GGA-PBEsol gives Pt$_2$Mo [Immm] (ε$_{biax}$ = +1.6% in the (100) plane, all other strains zero) (remark: without LO-TO splitting) an ω$_{max}$(Γ) of 168 1/cm. r²SCAN gives GaZnBaSi$_2$ [I$\bar{4}$m2] a phonon-limited basal-plane resistivity at 300 K of 12.86 μΩ cm, an e-ph resistivity at 300 K (I ∥ c) of 63.38 μΩ cm, a λ of 0.293 and an electron mean free path at 300 K of 13.92 nm. GGA-PBEsol predicts that chalcopyrite zinc germanium phosphide (remark: doubtful) has a static dielectric constant κ of 14. Measurements on it find a static permittivity of 11.48 (chalcopyrite). PET-OMat-S (machine-learned potential) predicts that TaTi3C2N2 [P-6m2] has a bulk elastic modulus of 244 GPa. r²SCAN predicts that Cu$_2$SrO$_2$ [I4$_1$/amd] (under uniaxial strain of -1.6% in the [110] direction) has a min. optical phonon freq. at Γ (imag. as negative) of 55.26 1/cm, a mean electronic dielectric constant ε$_∞$ of 5.577 and a polarization-averaged long-wavelength refractive index of 2.362. GGA-PBEsol predicts that V$_2$SrBa$_2$O$_8$ [R$\bar{3}$m] has a directionally averaged hole effective mass (harmonic mean) of 2.468 m_0, a Voigt–Reuss–Hill shear modulus of 32.87 GPa, a polycrystalline Young's modulus (Hill) of 86.97 GPa, a second-order elastic constant C$_{11}$ of 112.0 GPa, a second-order elastic constant C$_{12}$ of 53.62 GPa and a second-order elastic constant C$_{13}$ of 62.17 GPa. HSE06 predicts that rhombohedral barium titanate (uniaxial ε_[11$\bar{2}$0] = +2.25%, ε$_⊥$ = 0) has a theoretical minimum direct band gap of 4.442 eV. When unstrained BaTiO3 (tetragonal, P4mm) is measured, the smallest direct gap is 3.05 eV (single crystal, 298 K, from k^2 extrapolation, optical absorption edge). MS1 gives AuNbTi [P4/nmm] (under uniaxial strain of +2.4% in the [100] direction) an average DOS within approximately ±0.2 eV of the Fermi level of 0.853 states/eV per atom, an E$_{strain}$ of 3.579 meV/atom and an axial stress under uniaxial loading (tensile positive) of 3.085 GPa. LDA predicts that Ga6Se5S [P3m1] (at 3 GPa) has a theoretical E$_g$ of 0.6 eV. HSE06+D3 gives Bi$_2$STeF$_2$ [P3m1] a theoretical minimum direct band gap of 1.923 eV. TASK gives BaCdCO3F2 [P63/m] (remark: doubtful) a directionally averaged hole effective mass (harmonic mean) of 2.414 m_0. GGA-PBEsol predicts that ScLuLa$_6$O$_2$ [Fm$\bar{3}$m] has a VRH Poisson's ratio of 0.262, a longitudinal wave velocity of the polycrystalline aggregate of 3.918 km/s, a transverse acoustic velocity v$_T$ in polycrystalline form of 2.226 km/s and a Debye temperature from elastic wave velocities of 249.4 K. optB88-vdW gives CuLi$_2$RbS$_2$ [I4/mmm] an electron effective mass m* of 0.45 m_0. r²SCAN gives Bi$_2$InTlO$_8$ [C2/m] an electron effective mass m* of 0.32 m_0. PBEsol+D3(BJ) predicts that Ca$_2$Sr$_2$RbCs$_3$As$_4$ [Fmm2] (remark: doubtful: it includes the strain energy of another functional's geometry) has an E$_{form}$ of -0.8 eV/atom. HSE06 gives Mg2C3 [C2/m] (+1.2% uniaxial strain along [001]) a volume per atom of 11 Å^3/atom. LDA predicts that Ga$_3$IrMg$_3$Ge$_2$ [P$\bar{6}$2m] (remark: doubtful) has an average DOS within approximately ±0.2 eV of the Fermi level of 0.349 states/eV per atom. r²SCAN predicts that MgScTiCSn [Pmmm] has a volume per atom of 17 Å^3/atom. HSE06 gives Al$_2$Co$_3$Si [P4/mmm] an E$_{form}$ of -0.5 eV/atom. GGA-PBEsol predicts that CuLa$_2$LiO$_2$S$_2$ [P$\bar{4}$m2] (under biaxial strain of +1.6% in the (100) plane) has a volume per atom of 17 Å^3/atom. MACE-MPA-0 (machine-learned potential) predicts that ScLa$_3$Se$_4$O$_4$ [C2] has a Debye temperature from elastic wave velocities of 282.3 K. HSEsol gives BiTaNa$_2$O$_6$ [R3] (under 8 GPa pressure) a theoretical E$_g$ of 3.2 eV. GGA-PBEsol gives MgRbSb [P4/nmm] (remark: doubtful) a mean electronic dielectric constant ε$_∞$ of 7.840, a direction-averaged lattice contribution to the thermal conductivity at 300 K of 2.821 W/m·K, a 300 K lattice thermal conductivity (LTC) transverse to the c axis of 3.551 W/m·K, a lattice thermal conductivity κ$_L$ along c at 300 K of 1.361 W/m·K, a mean phonon thermal conductivity κ$_{ph}$ at 300 K, excluding phonon-isotope scattering of 2.892 W/m·K and a polarization-averaged long-wavelength refractive index of 2.800. r²SCAN predicts that Pt$_4$S$_3$O [I$\bar{4}$2m] has an electron effective mass m* of 1.19 m_0. GGA-PBEsol gives Zn$_3$Al [R$\bar{3}$m] a bulk elastic modulus of 85 GPa. GGA-PBEsol predicts that LaY3Pd4O10 [Pm] (-2.4% biaxial strain in the (001) plane) (remark: without LO-TO splitting) has an ω$_{max}$(Γ) of 632 1/cm. HSE06 predicts that GaBP$_2$ [P3m1] has a min. optical phonon freq. at Γ (imag. as negative) of 73.36 1/cm. PET-OMat-S (machine-learned potential) gives GaCu$_2$Mn [Fm$\bar{3}$m] an E$_{form}$ of -0.1 eV/atom. HSE06 predicts that half-Heusler IrHfSb has a volume per atom of 21 Å^3/atom. SevenNet-0 (machine-learned potential) gives In$_4$Pt$_5$Pd$_3$ [P$\bar{1}$] a transverse acoustic velocity v$_T$ in polycrystalline form of 1.463 km/s and a Debye temperature from elastic wave velocities of 191.2 K. r²SCAN+D3(BJ)-ATM+SOC predicts that Zn5S2Se3 [Imm2] (+2.4% uniaxial strain along [010]) has a theoretical E$_g$ of 1.9 eV. Experimentally, ZnS0.4Se0.6 (alloy, F-43m) has a band gap of 2.83 eV (film, optical transmittance). HSE06+D3 predicts that ZnSrAsI [R$\bar{3}$m] (with the lattice vectors of CaZnAsI) (remark: without LO-TO splitting) has an ω$_{max}$(Γ) of 216 1/cm.